Within MACE-MPA-0 (machine-learned potential), CaSrTi2O6 in P4mm (-1.5% biaxial strain in the (001) plane) is found to have a volume of 12.3 Å³ per atom.
MgZn2O3 in P3m1, no. 156 (at 16 GPa) was studied in DFT-PBEsol, where its volume equals 10.8 Å³ per atom.
Fe2Ni3 in R-3m, no. 166 was studied in EAM (force field), where its volume equals 10.9 Å³ per atom.
Within DFT-PBE, BaCaZr2O6 in Fm-3m is found to have a volume of 14.7 Å³ per atom.
Within DFT-PBEsol, HfWB in P3m1, no. 156 is found to have a volume of 14.4 Å³ per atom.
Within rev-vdW-DF2, NbSSe in P6_3mc, no. 186 (at 1 GPa) is found to have a volume of 20.3 Å³ per atom.
Within PET-OMat-S (machine-learned potential), CdMg in Pm-3m is found to have a volume of 21.7 Å³ per atom. In experiments on CdMg (Pmma), the volume is 21.31 Å³/atom (diffraction).
InAlAsSb in P3m1, no. 156 was studied in DFT (LDA), where its volume equals 27.8 Å³ per atom.
HgZnSTe in P-4m2 was studied in Stillinger-Weber (force field), where its volume equals 26.4 Å³ per atom.
Within PET-OMat-S (machine-learned potential), IrNiGe2 in Pmn2_1, no. 31 (ε_biax = -2% in the (001) plane) is found to have a volume of 14.9 Å³ per atom.
Within DFT-PBEsol, KTi2CP in P4mm is found to have a volume of 21.5 Å³ per atom.
Within DFT-PBE, KLaTi2O6 in Amm2, no. 38 (-1% uniaxial strain parallel to [001]) is found to have a volume of 12.2 Å³ per atom.
NaBiS2 in P4/mmm was studied in DFT-PBE, where its volume equals 23.3 Å³ per atom.
In2PAs in P-4m2, no. 115 (ε_biax = -0.5% in the (001) plane) was studied in CHGNet 0.3.0 (machine-learned potential), where its volume equals 28.0 Å³ per atom.
Within GFN1-xTB (tight binding), Ru6Ir in P-3m1, no. 164 is found to have a volume of 14.2 Å³ per atom.
zinc blende SnGe was studied in MACE-MPA-0 (machine-learned potential), where its volume equals 28.5 Å³ per atom.